First-principles data

Ge$_{7}$Si (P3m1, No. 156) by DFT (LDA) → V/N 21.9 Å³/atom
ScGe$_{2}$NbO$_{8}$ (I$\bar{4}$, No. 82) by MACE-MPA-0 (machine-learned potential) → V/N 10.4 Å³/atom
CuRu3Al2 (P-3m1) by PET-OMat-S (machine-learned potential) → V/N 13.3 Å³/atom
AlW (Cmmm, No. 65) by DFT-r2SCAN → V/N 15.2 Å³/atom
omega-phase titanium by MEAM (force field) → V/N 17.7 Å³/atom; vs measured: Ti (P63/mmc): volume 17.66 Å³/atom (diffraction)
gamma-gallium selenide by PET-OMAD-S+D3(BJ) (machine-learned potential) → V/N 22.9 Å³/atom; vs measured: GaSe (P63/mmc): volume 24.24 Å³/atom (diffraction)
Cs$_{2}$AgInBr$_{3}$Cl$_{3}$ (Fmm2, No. 42) by DFT-r2SCAN → V/N 31.5 Å³/atom
Ti$_{5}$Al$_{2}$C$_{3}$ MAX phase by PET-MAD-S 1.6 (machine-learned potential) → V/N 13.2 Å³/atom
Pb$_{2}$SO$_{5}$ (C2/m, No. 12), uniaxial strain ε = -3% along [010] by r2SCAN+rVV10 → V/N 15.1 Å³/atom; vs measured: unstrained Pb2SO5 (C2/m): volume 15.61 Å³/atom (diffraction)
Ti2O3 (R-3m), at 6 GPa by DFT-PBE → V/N 17.2 Å³/atom; vs measured: Ti2O3 (R-3c) at ambient pressure: volume 10.53 Å³/atom (diffraction)
V$_{3}$Cr (Fm$\bar{3}$m, No. 225) by DFT-PBEsol → V/N 12.4 Å³/atom
Ge2SiC (P3m1), at 12 GPa by DFT-r2SCAN → V/N 16.0 Å³/atom
NaTe$_{2}$O$_{6}$ (Fd$\bar{3}$m, No. 227) by DFT-r2SCAN → V/N 15.4 Å³/atom
hcp Ta (P63/mmc) by DFT-PBEsol → V/N 18.1 Å³/atom; vs measured: Ta (P-421m): volume 18.44 Å³/atom (295 K, diffraction)
Ge$_{2}$SeTe (P4/mmm, No. 123), P = 1.5 GPa by DFT-r2SCAN → V/N 23.9 Å³/atom
CuGaSSe (P3m1, No. 156), uniaxial strain ε = -0.75% along [0001] by DFT-PBE → V/N 21.5 Å³/atom